Calculated properties

With r2SCAN meta-GGA, we obtain for Ge3Pb3C2 in #25 (remark: without LO-TO splitting) a highest zone-center phonon frequency of 666 cm⁻¹. With HSE06+D3, we obtain for InSe in C2/m (-0.75% biaxial strain in the (100) plane) (remark: without LO-TO splitting) a highest zone-center phonon frequency of 229 cm⁻¹. Experimentally, unstrained InSe (gamma (layered), R3m) has a highest zone-centre phonon of 227 cm⁻¹ (Raman). Calculations on ScAgS2 in P3m1 with PET-OMat-S (machine-learned potential) (remark: without LO-TO splitting) yield a highest zone-center phonon frequency of 341 cm⁻¹. With PBEsol+D3(BJ), we obtain for wurtzite CdTe in P63mc (remark: without LO-TO splitting) a highest zone-center phonon frequency of 159 cm⁻¹. Experiment gives CdTe (F-43m) a highest zone-centre phonon of 141 cm⁻¹ (Raman scattering).